rhombohedral BaTiO3 was studied in rigid-ion Morse (force field) (remark: doubtful), where its volume equals 13 Å^3/atom. In the lab, it shows a volume of 12.84 Å³/atom (diffraction). Within PBE, Ge2S3Se (P3m1) (remark: doubtful: it includes the strain energy of another functional's geometry) is found to have an E_form of -0.2 eV per atom. Within LDA, LaNbC2 (P4/mmm) (using the ScNbC2 cell parameters) is found to have a calculated E_g of 0.0 eV. Within PBEsol, TiPtPd2Si4 (Pm) is found to have a mean density of states in a window of roughly ±0.2 eV centred on E_F of 0.546 states/eV per atom. SiWO5 (Pm) ((001) in-plane biaxial strain of +1.5%) was studied in PBEsol (remark: doubtful), where its CBM effective mass equals 1.73 m0. Within PBEsol, Ca2Ni6P5 (I4/mmm) (ε_[001] = -3%, uniaxial) is found to have a mean density of states in a window of roughly ±0.4 eV centred on E_F of 0.523 states/eV per atom, an E(ε) − E(0) of 7.869 meV per atom and a uniaxial stress (+ tensile, − compressive) of -6.390 GPa. Within PBE, Ge3SSeTe (P3m1) is found to have a calculated E_g^dir of 0.373 eV. In3As2Sb (Imm2) was studied in PBE, where its E_form equals -0.2 eV per atom. Within PBE, otavite (CdCO3) (remark: without LO-TO splitting) is found to have an ω_max(Γ) of 1354 1/cm. In experiments on CdCO3 (R-3c), the highest zone-centre phonon is 1393 cm⁻¹ (powder, Raman at ambient conditions). Within PBE, LiIrF6 (R-3) is found to have a mean density of states in a window of roughly ±0.2 eV centred on E_F of 0.818 states/eV per atom, a DOS spin polarization near E_F of -99.99 % and a maximum local spin moment of 1.234 μB. Within MACE-MPA-0 (machine-learned potential), MgZnO2 (Pmn21) (-3% uniaxial strain along [010]) is found to have a minimum optical phonon frequency ω_min at the Γ point (imaginary modes negative) of 106.6 1/cm. AlB2-type LuB2 (P6/mmm) ((0001) plane strained biaxially by -1.5%, remaining dimensions unchanged) was studied in r2SCAN, where its mean density of states in a window of roughly ±0.2 eV centred on E_F equals 0.267 states/eV per atom, its mean magnitude of the group velocity on the Fermi surface equals 7.267 10⁵ m/s, its E(ε) − E(0) equals 8.824 meV per atom and its direction-averaged in-plane stress σ_ip (positive for tension) equals -7.939 GPa. CaCO3 (Pnma) ((010) plane strained biaxially by +2%, remaining dimensions unchanged) was studied in PBE+D3(BJ) (remark: doubtful), where its directional harmonic mean hole mass ⟨1/m_h*⟩⁻¹ equals 3.030 m0. Within LDA, ordered Sn0.5Si0.5O2 (Cmmm) (ε_[100] = +0.5%, uniaxial) is found to have a calculated E_g^dir of 2.351 eV. In2GaAl3P6 (Cm) (ε_[010] = +1%, uniaxial) was studied in GFN1-xTB (tight binding), where its E(ε) − E(0) equals 0.622 meV per atom and its uniaxial stress (+ tensile, − compressive) equals 0.848 GPa. Within PBE0@PBE, Ba2SrZr2SnO9 (P3m1) (+2% biaxial strain in the (0001) plane, other dimensions held) is found to have a calculated E_g^dir of 6.503 eV. Within MACE-MPA-0 (machine-learned potential), Hf3N2O3 (Cmc21) is found to have a volume of 14 Å^3/atom. A two-dimensional (2D) nanosheet of TlGaSSe was studied in r2SCAN+D3(BJ) (remark: doubtful), where its electron affinity equals 5.1 eV. Within LDA, Hf2ZrSnO8 (Amm2) is found to have a calculated E_g^dir of 2.896 eV. Ag2Cu3Al3 (C2/m) (at 6 GPa) was studied in LAK, where its mean density of states in a window of roughly ±0.2 eV centred on E_F equals 0.211 states/eV per atom. Within PBE, CsCrP2Se7 (C2) (ε_[100] = -0.5%, uniaxial) is found to have a distance from chromium to the furthest atom in its first coordination sphere of 2.560 angstrom and a strain averaged over the two transverse directions of 0.159 %. Nb7V (P2/m) (ε_[010] = +0.8%, uniaxial) was studied in PET-OMAD-S (machine-learned potential), where its volume equals 17 Å^3/atom. Within AM05, Pb2TiSnO6 (Fm-3m) is found to have a volume of 13 Å^3/atom. rock-salt GeS (Fm-3m) was studied in r2SCAN, where its a-axis length equals 5.389 angstrom, its calculated density equals 4.444 g/cm³, its mean distance to the closest neighbouring atom equals 2.694 angstrom, its shortest S–neighbor distance in the first coordination shell equals 2.694 angstrom and its distance from sulfur to the furthest atom in its first coordination sphere equals 2.694 angstrom. As measured, GeS (amorphous) has a density of 3.31 g/cm³.